Computed values

Calculations on GdYAs₂ (R3̄m) with r2SCAN+rVV10 yield a net magnetic moment of 1.75 μB/atom.

Calculations on ZnMnF₆ (R3̄) with r2SCAN+U yield a net magnetic moment of 0.38 μB/atom. When it is measured, the saturation moment per atom is 0.359 μB (LiSbF6 type, 4.2 K, magnetization vs 1/H).

Calculations on ZrVAg (P4/nmm) with r2SCAN yield a net magnetic moment of 0.00 μB/atom.

Calculations on Zr₂Au₃ (P4/nmm) with r2SCAN yield a net magnetic moment of 0.05 μB/atom.

Calculations on Cs₂RbPdF₆ (I4/mmm) with r2SCAN yield a net magnetic moment of 0.00 μB/atom.

Calculations on Sr₂FeSbO₆ (Fm3̄m) with r2SCAN+U yield a net magnetic moment of 0.00 μB/atom.

Calculations on AgCo₅S₈ (F4̄3m) with r2SCAN yield a net magnetic moment of 0.14 μB/atom.

With r2SCAN, we obtain for Y₆NpO₁₂ (R3̄) a net magnetic moment of 0.05 μB/atom.

Calculations on TlMnPuCl6 (P-31c) with r2SCAN+U yield a net magnetic moment of 0.00 μB/atom.

With r2SCAN+U+rVV10, we obtain for K3Cr2Br9 (P63/m) a net magnetic moment of 0.00 μB/atom.

With r2SCAN, we obtain for CuMgPt2O6 (Cmmm) a net magnetic moment of 0.00 μB/atom.

With r2SCAN, we obtain for Sc₃MgAl (Cmcm) a net magnetic moment of 0.19 μB/atom.

Calculations on CsNaN₄ (I4₁/amd) with r2SCAN yield a net magnetic moment of 0.27 μB/atom.

Calculations on TlMgTiCl6 (Cc) with r2SCAN+U+rVV10 yield a net magnetic moment of 0.11 μB/atom.

With r2SCAN+U, we obtain for ilmenite-type manganese metagermanate (R3̄) a net magnetic moment of 0.00 μB/atom.

Calculations on Y₂Fe₃Al (P6₃/mmc) with r2SCAN yield a net magnetic moment of 0.00 μB/atom.

With r2SCAN+rVV10, we obtain for Cu(IO₃)₂·2H₂O (P2₁/c) a net magnetic moment of 0.00 μB/atom.

With r2SCAN+rVV10, we obtain for Y₆IrCl₁₀ (P1̄) a net magnetic moment of 0.06 μB/atom.

With r2SCAN, we obtain for La3YMg4 (P4/mmm) a net magnetic moment of 0.01 μB/atom.

Calculations on Ni₂RhIr₂ (P3̄m1) with r2SCAN yield a net magnetic moment of 0.32 μB/atom.

With r2SCAN, we obtain for FeNi (Pmmn) a net magnetic moment of 1.77 μB/atom. Experiment gives Fe0.5Ni0.5 (alloy, Fm-3m) a saturation moment per atom of 1.69 μB (experimental value quoted from Swartzendruber et al.).

With r2SCAN, we obtain for VNiRuGa (F4̄3m) a net magnetic moment of 0.50 μB/atom.

With r2SCAN, we obtain for Sr2EuV2O8 (R-3m) a net magnetic moment of 0.54 μB/atom.

Calculations on K4LaPu3O12 (I4/mmm) with r2SCAN yield a net magnetic moment of 0.25 μB/atom.